Computed values

| compound | symmetry | case | theory | remark | cell volume per atom [Å^3/atom] | expt. |
|---|---|---|---|---|---|---|
| zinc hafnium oxide (ZnHfO3) | R3c | - | r²SCAN+D3(BJ) | - | 11.4 | - |
| titanium zinc cobalt nitride (Ti4ZnCoN2) | Amm2 | - | HSE06 | - | 11.8 | - |
| LaCo2PtAl2 intermetallic | Cccm | - | PBEsol | - | 16.0 | - |
| Sr2Ca2Sb2S | I4/mmm | - | HSE06 | - | 33.0 | - |
| rhodium antimonide (Rh5Sb3) | Cmmm | - | r²SCAN | - | 16.4 | - |
| monoclinic barium bismuthate | C2/m | - | PBEsol | - | 16.4 | volume 16.35 Å³/atom (diffraction) |
| Cd4Zn3S6Se | R3m | under an applied pressure of 3 GPa | Stillinger-Weber (force field) | - | 22.1 | - |
| Cu2PbS2Se | Imm2 | - | r²SCAN | - | 22.1 | - |
| hafnium zirconium vanadium germanide (HfZrV2Ge2) | I4mm | - | HSE06 | - | 16.5 | - |
| GaAl2As3 | P3m1 | +2% biaxial strain in the (10-10) plane | PBEsol | - | 23.5 | - |
| MgLa4Cu intermetallic | P4/mmm | - | r²SCAN+D4 | - | 29.8 | - |
| BeAu2SiTe4 | I-4 | - | PBEsol | - | 26.8 | - |
| Co3InN | Pm-3m | - | PBEsol | - | 10.9 | - |
| hafnium tin oxide (Hf3SnO8) | C2/m | - | LDA | - | 12.1 | - |
| RaSrSTe | R3m | +2% strain applied along the [0001] axis | MS-B86bl | - | 37.9 | - |
| Rb2SeBr4I2 | C2/m | - | r²SCAN+D4+SOC | - | 35.8 | - |
| Rb2TeCl2Br4 | I4/m | - | LDA | - | 29.9 | - |
| Li3BN2 | P42/mnm | at 15 GPa | PET-OMat-S (machine-learned potential) | - | 8.0 | Li3BN2 (P42/mnm) at ambient pressure: volume 9.45 Å³/atom (diffraction) |
| magnesium zirconium oxide (Mg6ZrO8) | Fm-3m | - | rigid-ion Morse (force field) | - | 10.9 | - |
| FrTlIBr | P2/m | - | B3PW91 | - | 50.2 | - |
| IrPt4 intermetallic | I4/m | - | N12 | - | 14.9 | - |
| MgTi2Ta | Cmmm | - | PBEsol | - | 18.0 | - |
| Ni7Al intermetallic | I4/mmm | -0.75% biaxial strain parallel to (100) | HSE06 | doubtful | 11.0 | - |
| Ti2Pt2Au2InAl | P-4m2 | - | r²SCAN | - | 16.6 | - |
| titanium monocarbide | P-6m2 | - | PBEsol | - | 10.5 | TiC (Fm-3m): volume 10.13 Å³/atom (diffraction) |
| ordered In0.2Al0.8N | I-4m2 | - | HSE06 | - | 11.3 | - |
| rubidium tungsten sulfide (Rb3WS4) | I-43m | - | MS-B86bl | - | 35.4 | - |
| ordered Ga0.4Al0.6As | Cm | -0.8% strain applied along the [100] axis | LDA | - | 22.2 | - |
| laurite (ruthenium disulphide) | - | under an applied pressure of 3 GPa | r²SCAN | - | 14.6 | RuS2 (Pa-3) at ambient pressure: volume 14.72 Å³/atom (diffraction) |
| MnMo4 | R-3m | - | PET-OMat-S (machine-learned potential) | not the ground state | 14.9 | - |
| GaAlB2N4 | Cm | - | PET-MAD-S 1.6 (machine-learned potential) | - | 8.2 | - |
| MgPt2Ni intermetallic | Cmmm | - | r²SCAN+rVV10 | - | 14.0 | - |